First-principles data

Crystal & Symmetry & Functional & Result & experiment \\
\hline
KCd$_{4}$P$_{3}$ & #166 & r2SCAN+rVV10 & density 5.02 g/cm³; energy above competing phases -32 meV/atom; cohesive energy 2.40 eV/atom & - \\
L10 TiGa(110) surface & - & r2SCAN+rVV10 & surface energy 1.81 J/m² & - \\
NbMnSb & #216 & r2SCAN & largest atomic moment 2.16 μB; magnetisation 0.21 T; size of the spin polarisation at Fermi level 100 % & - \\
delafossite CuRhO$_{2}$ & #166 & r2SCAN & net magnetic moment 0.00 μB per atom & - \\
GaCl & #12 & r2SCAN+rVV10 & calculated band gap 0.73 eV & - \\
CuS & P-3m1 & r2SCAN & volume 17.5 Å³ per atom & CuS (P63/mmc): volume 16.96 Å³/atom (295 K, diffraction) \\
LaYIr$_{2}$ & #59 & PBE & net magnetic moment 0.00 μB per atom & - \\
cubic K$_{3}$AlF$_{6}$ & - & r2SCAN & formation energy -3.42 eV per atom & K3AlF6 (I41/a): formation enthalpy -795 kcal/mol (298 K) \\
fourfold vacancy beside Sn in HfO2 at Δμ(O) = −3 eV & - & VASP (PBEsol, Makov-Payne) & depth of the first electron 2.02 eV; relaxation energy of the first electron 1.39 eV; optical depth of the first electron 3.41 eV & - \\
PbTaF$_{9}$ & #15 & G0W0@r2SCAN & calculated band gap by G0W0 4.17 eV & - \\
NaHf4Os3Au2 & P4/mmm & r2SCAN & volume 18.4 Å³ per atom & - \\
Cd$_{2}$PdF$_{6}$ & #64 & HSE06 & calculated band gap 3.55 eV & - \\